Computed values

DFT (PBEsol) run on alpha-Al finished: density of states within about 0.2 eV of the Fermi energy = 0.391 states/eV per atom, average electron speed at the Fermi level = 14.98 10⁵ m/s
DFT (PBE) run on LaYCu2Sb4 (P4mm) finished: density of states within about 0.2 eV of the Fermi energy = 0.297 states/eV per atom
DFT (r2SCAN) run on Fe4As (Pm-3m) finished: density of states within about 0.2 eV of the Fermi energy = 0.818 states/eV per atom, spin polarization near E_F = -80.61 %, maximum local spin moment = 3.386 μ_B
DFT (r2SCAN) run on monoclinic platinum cobalt boride Pt3CoB4 (Pm, #6) finished: density of states within about 0.2 eV of the Fermi energy = 0.223 states/eV per atom
DFT (r2SCAN) run on fcc Ir (Fm-3m, #225) finished: density of states within about 0.2 eV of the Fermi energy = 0.888 states/eV per atom, average electron speed at the Fermi level = 8.092 10⁵ m/s
PW91 run on B2 NbRu (Pm-3m) finished: density of states within about 0.2 eV of the Fermi energy = 1.504 states/eV per atom, average electron speed at the Fermi level = 3.254 10⁵ m/s
DFT (PBEsol) run on hexagonal chromium nickel arsenide CrNiAs (P-62m, #189), -2.4% biaxial strain in the (0001) plane finished: density of states within about 0.2 eV of the Fermi energy = 0.635 states/eV per atom, spin polarization near E_F = 38.07 %, maximum local spin moment = 2.613 μ_B, total energy per atom referenced to zero strain = 10.91 meV atom⁻¹, mean in-plane stress σ_∥ (positive = tensile) = -5.976 GPa; vs experiment: unstrained CrNiAs (P-62m): ordered moment = 1.25 μB (powder, for Cr, neutron diffraction)
DFT (LDA) run on HfTa2NbC4 (Cm), -2.25% biaxial strain in the (001) plane finished: density of states within about 0.2 eV of the Fermi energy = 0.310 states/eV per atom, total energy per atom referenced to zero strain = 26.96 meV atom⁻¹, mean in-plane stress σ_∥ (positive = tensile) = -18.08 GPa
DFT (PBEsol) run on orthorhombic TaCd2 intermetallic (Cmmm, #65) finished: density of states within about 0.2 eV of the Fermi energy = 0.404 states/eV per atom
AM05 run on tetragonal TiNbRu2 intermetallic (P4/mmm, #123) finished: density of states within about 0.2 eV of the Fermi energy = 0.750 states/eV per atom, average electron speed at the Fermi level = 3.555 10⁵ m/s
DFT (LDA) run on 1T-PdTe2, on the lattice of NiTe2 finished: density of states within about 0.2 eV of the Fermi energy = 0.484 states/eV per atom
LAK run on cubic vanadium gallium silicide V6GaSi (Pm-3, #200) finished: density of states within about 0.2 eV of the Fermi energy = 1.593 states/eV per atom